Computed values

[HSE03] orthorhombic Al2 As2 In1 Sb1 (Imm2), substitutional Pb impurity at the Al site (next to 4 As), 1 of 10 replaced: maximum spin magnetic moment on a single atom = 0.091 Bohr magnetons
[rev-vdW-DF2] rhombohedral Cl6 Cr1 V1 (R3), nanosheet, number of layers: 2: maximum spin magnetic moment on a single atom = 2.866 Bohr magnetons
[LDA] CuCrS2 (R3m), under +3% of biaxial strain in the (0001) plane: maximum spin magnetic moment on a single atom = 2.664 Bohr magnetons; vs experiment: unstrained CuCrS2 (R3m): ordered moment = 2.37 μB (for Cr, by neutron diffraction)
[PBE+D3(BJ)] hexagonal ordered AlSe₀.₅S₀.₅ (P6̄m2), substitutional P impurity at the Se site, 12.5% P doping: maximum spin magnetic moment on a single atom = 0.164 Bohr magnetons
[AM05] rhombohedral Hf4 P1 S31 Sn12 (R3m): maximum spin magnetic moment on a single atom = 0.250 Bohr magnetons
[LDA] NiWO4 (P2/c) (remark: not the ground state): maximum spin magnetic moment on a single atom = 1.491 Bohr magnetons; vs experiment: ordered moment = 2.25 μB (single crystal, for Ni, single-crystal neutron diffraction)
[PBEsol+D3] rhombohedral ordered Mg₀.₇₅Cd₀.₂₅S (R3m), substitutional Cu impurity at the Cd site, -1.5% biaxial strain in the (111) plane, 1/4 doping: maximum spin magnetic moment on a single atom = 0.357 Bohr magnetons
[PBEsol] Cl6 Ga1 Ti1, nanosheet: maximum spin magnetic moment on a single atom = 0.708 Bohr magnetons
[r2SCAN+rVV10] hexagonal C1 S1 Tl2 V1(112̄0) slab (P6̄m2), 5.1 Å slab (remark: doubtful): maximum spin magnetic moment on a single atom = 1.233 Bohr magnetons
[PBE] trigonal Al2 Ga3 N6 Sc1 (P31m), neutral N vacancy (next to 3 Ga and 1 Sc), 36-site supercell: maximum spin magnetic moment on a single atom = 0.177 Bohr magnetons
[PBE] ScAl3N4 (Pmm2), neutral Sc vacancy, 32-atom cell (remark: doubtful): maximum spin magnetic moment on a single atom = 0.445 Bohr magnetons
[rev-vdW-DF2] GeCrTe3 (R-3): maximum spin magnetic moment on a single atom = 3.008 Bohr magnetons; vs experiment: ordered moment = 3 μB (layered van der Waals crystal, ferromagnetic, single crystal, for Cr, 10 K, magnetization)